{"compound": "Hf2S", "space_group": "P63/mmc", "system": "-1.5% (0001) biaxial strain", "method": "r²SCAN", "lattice parameter a [angstrom]": 3.331, "unit-cell edge length c [angstrom]": 11.86, "density ρ [g/cm3]": 11.34, "average nearest-neighbor distance [angstrom]": 2.622, "minimum first-shell coordination distance d_min of S [angstrom]": 2.622, "longest S bond length in the first coordination shell [angstrom]": 2.622, "experiment": "unstrained Hf2S (P63/mmc): a = 3.37, c = 11.79 Å (X-ray diffraction), density 11 g/cm³ (x-ray)"}
{"compound": "SnCrO2", "space_group": "P63/mmc", "method": "PBEsol", "density of states N(E) averaged over approximately EF ± 0.2 eV [states/eV per atom]": 0.137, "degree of spin polarisation around EF [%]": 26.26, "largest local magnetic moment (spin contribution) [μ_B]": 2.551}
{"compound": "Al2AgLiSe4", "space_group": "I-42m", "system": "applied [110]–[001] shear of +3.6%", "method": "PBEsol", "static dielectric constant κ": 8.5}
{"compound": "Ba6S5", "space_group": "C2/m", "method": "PBEsol", "Voigt–Reuss–Hill shear modulus [GPa]": 21.04, "Hill-averaged Young's modulus [GPa]": 52.71, "Poisson's ratio νH in the Hill approximation": 0.253, "aggregate compressional wave velocity VP [km s⁻¹]": 3.841, "transverse acoustic velocity vT in polycrystalline form [km s⁻¹]": 2.209, "Debye temperature ΘD from the average sound velocity [K]": 224.4}
{"compound": "PbCaSr2Te4", "space_group": "P2/m", "system": "+0.5% axial strain in the [001] direction", "method": "BEEF-vdW", "remark": "without LO-TO splitting", "highest phonon wavenumber at q = 0 (without LO–TO splitting) [1/cm]": 164}
{"compound": "Zr2HfCN2", "space_group": "Immm", "method": "GAM", "formation energy per atom [eV atom⁻¹]": -0.85}
{"compound": "Al2GaAuCa", "space_group": "I4mm", "method": "MS2", "calculated E_gap [eV]": 0.00}
{"compound": "ordered Sc0.75Al0.25N", "space_group": "R-3m", "method": "r²SCAN", "lattice parameter a [angstrom]": 3.117, "unit-cell edge length c [angstrom]": 30.41, "density ρ [g/cm3]": 4.242, "average nearest-neighbor distance [angstrom]": 2.188}
{"compound": "ZnBaOPo", "space_group": "P63mc", "method": "PBEsol+U", "electron effective mass m* [m_0]": 0.12}
{"compound": "Cs2SiCl5I", "space_group": "I4mm", "method": "HSE06", "Debye temperature ΘD from the average sound velocity [K]": 124.8}
{"compound": "Bi2CdSiN4", "space_group": "I-42m", "system": "at p = 10 GPa", "method": "HSE06", "calculated E_gap [eV]": 0.00}
{"compound": "BSi2As", "space_group": "I-42d", "system": "+0.75% (001) biaxial strain", "method": "PET-MAD-S 1.6+D3(BJ) (machine-learned potential)", "total energy per atom referenced to zero strain [meV per atom]": 1.038, "⟨σ∥⟩ (tension positive) [GPa]": 1.393}
{"compound": "Ti2WAl3", "space_group": "Cmmm", "method": "PBEsol+DMFT", "largest screened d-shell local moment in the paramagnetic phase [μ_B]": 0.177, "largest instantaneous d-shell moment m_inst [μ_B]": 1.624, "ratio of the quasiparticle effective mass to the band mass": 1.132}
{"compound": "kagome FeGe", "system": "-3.6% axial strain in the [1-100] direction", "method": "r²SCAN", "mean strain normal to the load axis [%]": 0.883}
{"compound": "L10 PtV", "method": "PBEsol", "remark": "without LO-TO splitting", "highest phonon wavenumber at q = 0 (without LO–TO splitting) [1/cm]": 231}
{"compound": "Mo3TiC2P2", "space_group": "P3m1", "method": "MACE-MPA-0 (machine-learned potential)", "formation energy per atom [eV atom⁻¹]": -0.54}
{"compound": "Pt6SnPb5", "space_group": "R32", "system": "-1.5% biaxial strain in the (0001) plane", "method": "r²SCAN", "lattice parameter a [angstrom]": 7.319, "unit-cell edge length c [angstrom]": 16.71, "density ρ [g/cm3]": 14.95, "average nearest-neighbor distance [angstrom]": 2.756, "minimum first-shell coordination distance d_min of Pb [angstrom]": 2.767, "longest Pb bond length in the first coordination shell [angstrom]": 2.879}
{"compound": "SrLiSb", "space_group": "P63/mmc", "method": "HSE06", "density ρ [g/cm3]": 4.272, "average nearest-neighbor distance [angstrom]": 3.002, "lattice parameter a [angstrom]": 4.785, "unit-cell edge length c [angstrom]": 8.481, "⟨d⟩ from the Sb site to its 3 NNs [angstrom]": 2.763}
{"compound": "PdRuSc2", "space_group": "P4/mmm", "system": "constrained to the Sc2RuNi lattice", "method": "WC", "density of states N(E) averaged over approximately EF ± 0.2 eV [states/eV per atom]": 0.313}
{"compound": "AlAg8", "space_group": "I4/mmm", "system": "-3% (110) biaxial strain", "method": "rev-vdW-DF2", "density of states N(E) averaged over approximately EF ± 0.2 eV [states/eV per atom]": 0.275}
{"compound": "CdNaRbSe2", "space_group": "I-4m2", "method": "PBEsol", "lowest zone-centre optic mode frequency (negative when imaginary) [1/cm]": 42.01}
{"compound": "AgHg2BS4", "space_group": "I-4", "method": "PBEsol", "lowest zone-centre optic mode frequency (negative when imaginary) [1/cm]": 22.96}
{"compound": "AgNiHf2", "space_group": "Fm-3m", "method": "HSE06", "remark": "doubtful: it includes the strain energy of another functional's geometry", "formation energy per atom [eV atom⁻¹]": 0.01}
{"compound": "HfTi4Mn", "space_group": "P-1", "method": "r²SCAN", "cell volume per atom [Å³ per atom]": 16.6}
{"compound": "O1-NiO2", "system": "+1.6% [1-100] uniaxial strain, lateral dimensions fixed", "method": "M06-SX", "calculated minimum direct energy gap [eV]": 3.223}
{"compound": "rutile-type RuO2", "method": "HSE06", "lowest zone-centre optic mode frequency (negative when imaginary) [1/cm]": 205.2}
{"compound": "CdIr2Sn2", "space_group": "P-3m1", "method": "r²SCAN", "cell volume per atom [Å³ per atom]": 19.4}
{"compound": "MgRuPdIn", "space_group": "F-43m", "system": "-1.6% biaxial strain in the (111) plane", "method": "optB88-vdW", "calculated E_gap [eV]": 0.00}
{"compound": "NbVW", "space_group": "I4mm", "system": "on the lattice of VCrW", "method": "r²SCAN", "lowest zone-centre optic mode frequency (negative when imaginary) [1/cm]": 218.3}
{"compound": "Nb2MgB6", "space_group": "P6/mmm", "method": "LDA", "formation energy per atom [eV atom⁻¹]": -0.64}
{"compound": "ordered Al2As0.5Sb0.5Bi", "space_group": "P2/m", "method": "r²SCAN", "cell volume per atom [Å³ per atom]": 23.4}
{"compound": "SnZrHfSe6", "space_group": "P312", "method": "optB88-vdW", "formation energy per atom [eV atom⁻¹]": -1.00}